Calculated properties

crystal & symmetry & functional & remark & cell volume per atom [Å3/atom] & measured \\
\hline
Li5CuO4 & C2/m & WC & - & 9.7 & - \\
YbNi2Sn & Pm-3m & DFT-HSE06 & - & 17.5 & YbNi2Sn (Fm-3m): volume = 16.04 Å³/atom (diffraction) \\
TaSn3Te6Se2 & No. 6 & rev-vdW-DF2 & - & 30.0 & - \\
GdVO3 & No. 62 & PET-OMat-S (machine-learned potential) & not the ground state & 11.9 & - \\
KHI2 & I4/mcm & AM05 & - & 36.5 & - \\
K2AuIBr4 & No. 12 & DFT-r2SCAN & - & 35.4 & - \\
Sc8AgGa2 & No. 12 & DFT-r2SCAN & - & 22.1 & - \\
Zr2Sn & I4/mcm & PET-OMat-S (machine-learned potential) & - & 23.0 & - \\
YWB4 & No. 55 & MACE-MPA-0 (machine-learned potential) & - & 10.6 & - \\
RuRhNi2Cu8 & No. 139 & DFT-PBEsol & - & 11.6 & - \\
Zr4MoGa3 & No. 140 & DFT-PBEsol & - & 18.2 & - \\
Hf3ZrPd4Ge4 & Cm & DFT-PBEsol & - & 17.1 & - \\
Ta2Pt2SiGe & Pm & SOGGA & - & 15.4 & - \\
AgAu3Hg4S4 & No. 2 & DFT-r2SCAN & - & 24.8 & - \\
Mo3Ni & No. 223 & OFR2 & - & 14.2 & - \\
Sr3YZn4 & No. 123 & PET-MAD-S 1.6 (machine-learned potential) & - & 27.2 & - \\
ZrU3S4Se4 & No. 6 & DFT-r2SCAN & - & 21.6 & - \\
MgSnP & No. 166 & r2SCAN+SOC & - & 26.4 & - \\
ZrSnO4 & No. 88 & DFT (LDA) & - & 11.1 & - \\
InSnBi & No. 216 & DFT-r2SCAN & - & 33.7 & - \\
Sc5AsSe4 & No. 71 & DFT-r2SCAN & - & 20.4 & - \\
ordered Hg0.6Zn0.4S & No. 8 & DFT-HSE06 & - & 23.4 & - \\
CeAu4Zn2 & I4/mmm & DFT-PBEsol & - & 18.0 & - \\
AgGa2AsTe2 & No. 119 & DFT-r2SCAN & - & 27.9 & - \\